C21H19N3O4 (P1): calculated and measured properties

Volume: experiment: 9.62 Å³/atom (113 K, diffraction) | calculated: r2SCAN+rVV10 9.17 Å³/atom